First-principles data

Compound, Space group, Method, Remark, Calculated E_gap [eV], expt.
O12Sc6Te, No. 148, hybrid DFT (HSE06), -, 5.47, -
Y2Si2O7, P41212, DFT (r2SCAN), -, 5.82, -
Be3Pd2Si, No. 166, DFT (r2SCAN), -, 0.00, -
ScV3O9, C2/c, DD-r²SCANH, -, 5.27, -
Bi2Na4Sr, No. 227, HSE06+D3, -, 0.87, -
InGaSe3, R3m, DD-r²SCANH with spin-orbit coupling, -, 1.33, -
Bi2Cs2PbSn, No. 19, hybrid DFT (HSE06), -, 1.43, -
orthorhombic F3Y, No. 62, DD-r²SCANH with spin-orbit coupling, -, 13.09, -
SSn, No. 92, hybrid DFT (HSE06), -, 1.05, SSn (orthorhombic distorted rocksalt): band gap 1.1 eV
Cs2PtSe8Te8, No. 117, hybrid DFT (HSE06), -, 1.28, -
O5PtSi2, No. 62, hybrid DFT (HSE06), -, 3.65, -
Ba5Bi6O18, No. 12, DFT (r2SCAN), -, 0.00, -
Bi2F4O, No. 166, HSE06+D3, -, 5.29, -
BaNbO6Ta, No. 146, r²SCANh, -, 5.49, -
Au2Bi4O9, No. 114, hybrid DFT (HSE06), -, 2.34, -
Ba2ErO6Pa, No. 12, hybrid DFT (HSE06), 4f levels left out, 5.43, -
MnO4Rh2, No. 227, hybrid DFT (HSE06), -, 2.72, -
AlC2P, No. 122, an optimally tuned hybrid, -, 2.43, -
CsAgSiTe3, C2/m, hybrid DFT (HSE06), -, 1.25, -
Sn2Sb2Se5, P-3m1, HSE06+D3, -, 0.27, -
AlCuTe2, No. 115, hybrid DFT (HSE06), -, 1.64, "AlCuTe2 (I-42d): band gap 2.18 eV (single crystal, 80 K, absorption edge from transmission and reflection)"
Mg4Sn3GeN8, Pm, hybrid DFT (HSE06), -, 2.44, -
O7V2Zr, No. 205, hybrid DFT (HSE06), -, 4.05, "optical gap 2.05 eV (ceramic, 298 K, UV-vis absorption)"
NaGdMnTiO6, Pc, hybrid DFT (HSE06), -, 3.16, -
BiIPbTe2, No. 11, HSE06+D3, -, 0.52, -
O3PbRb2, No. 36, HSE06+D3, -, 2.91, -
Cl5F3GeNb, No. 2, r²SCAN+rVV10, -, 1.95, -
ordered CdTe0.75S0.25, No. 156, hybrid DFT (HSE06), -, 1.10, -
geikielite (MgO3Ti), -, hybrid DFT (HSE06), -, 5.31, band gap 3.7 eV (298 K)
irarsite (AsIrS), No. 198, DD-r²SCANH with spin-orbit coupling, -, 2.18, -
half-Heusler LiMgP, No. 216, an optimally tuned hybrid, -, 2.57, band gap 2.43 eV (optical)
In2Te5Zn4, No. 141, hybrid DFT (HSE06), -, 0.00, -